DFT results

vdW-DF-cx predicts that Au2PbP2 in Cmcm, no. 63 (biaxially strained by -0.75% in the (001) plane) has a V/N of 20.8 Å3/atom. Experimentally, unstrained Au2PbP2 (Cmcm) has a volume of 20.64 Å³/atom (diffraction).